Calculated properties

r2SCAN predicts that AuPd₂In₃ in P4/mmm has a resistivity times mean free path, ρλ (along c) of 12.64 10⁻¹⁶ Ω m².
HSE06 predicts that CsI₂ in C2/m (under +2.25% shear between [010] and [100]) (remark: without LO-TO splitting) has a top optical phonon of 170 cm⁻¹.
optB88-vdW gives CaHOF in R3m (ε_biax = -0.8% in the (0001) plane) a volume of 13.7 Å³ per atom.
HSE06 predicts that Ag₂CdSiSe₃Te in Cm (ε_biax = +1.5% in the (100) plane) has a longest distance from Ag to its first shell of neighbours of 2.782 Å and a strain normal to the (100) plane of -1.265 %.
r2SCAN+SOC predicts that ZnYSn₂ in P4/mmm has a density of states within about 0.2 eV of the Fermi level of 0.437 states/eV per atom and a mean Fermi velocity of 7.272 10⁵ m/s.
HISS+SOC gives AlVO₄ (aluminum vanadate) in Cmcm a theoretical band gap of 5.47 eV.
HSE12s gives NaTlTe₂ in P4̄m2 (cell parameters taken from NaInTe₂) a theoretical band gap of 0.77 eV.
LDA gives NaAgTe in Cmme a lowest optical phonon at the zone centre (negative if imaginary) of -26.78 cm⁻¹.
SCAN gives Ca₂Mg₂Au₄AlGa in C222 (ε_biax = -1.5% in the (010) plane) a theoretical band gap of 0.00 eV.
r2SCAN gives NaAgSeTe₂ in C2/c a volume of 30.4 Å³ per atom.
HSE06 gives LiFeI4 in I-4 (remark: not the ground state) a lowest optical phonon at the zone centre (negative if imaginary) of 24.72 cm⁻¹.
PBEsol gives La4Si3GeO14 in Pm an energy of formation of -3.10 eV per atom.
PET-MAD-S 1.6+D3(BJ) (machine-learned potential) predicts that PbSi₄C₅ in I4̄m2 has a volume of 11.6 Å³ per atom.
In experiments on Ca2Ta2O7 (Fd-3m), the volume is 12.67 Å³/atom (diffraction). HSE06 predicts that Ca₂Ta₂O₇ (calcium pyrotantalate) in Fd3̄m has a volume of 12.9 Å³ per atom.
r2SCAN predicts that RuRh₃Sn₈ in P422 has a density of 9.570 g/cm³, a mean distance to the nearest neighbour of 2.787 Å, a lattice constant a of 6.427 Å, a lattice constant c of 5.711 Å, a mean distance from Ru to its 10 nearest neighbours of 2.796 Å and a mean distance from Rh to its 10 nearest neighbours of 2.815 Å.
r2SCAN predicts that Cs₂Cd₂SPo₂ in C2/m (+1% [001] uniaxial strain) has an energy relative to the unstrained cell of 0.248 meV/atom and a uniaxial stress, positive in tension of 0.167 GPa.
HSE12s gives rhombohedral perovskite potassium niobate (ε_biax = -2% in the (112̄0) plane) a theoretical band gap of 3.51 eV.
PET-OMAD-S+D3(BJ) (machine-learned potential) predicts that Cd₆SeS₃Te₂ in C2 (under +1.2% shear between [100] and [010]) has a lowest optical phonon at the zone centre (negative if imaginary) of 29.40 cm⁻¹.
r2SCAN gives CsMgAs in C2/m a mean distance from the Mg site to its 5 nearest neighbours of 2.824 Å.
AK13 predicts that Ba₂Ag₂O₃ in C2/m has a mean electronic relative permittivity of 3.832 and a long-wavelength refractive index (mean over directions) of 1.958.
LDA gives Ba2MgCdZn2Se6 in C2/m a volume of 24.1 Å³ per atom.
PBEsol+SOC predicts that InMnVF₆ in P312 has a largest spin moment on one atom of 4.523 μB and a largest orbital moment on one atom, in size of 0.115 μB.
r2SCAN+SOC predicts that Li₂HgPbTe₄ in I4̄2m has a volume of 33.7 Å³ per atom.
Experiment gives AlSb (F-43m) a volume of 28.86 Å³/atom (diffraction). PBEsol predicts that wurtzite aluminum antimonide has a volume of 29.1 Å³ per atom.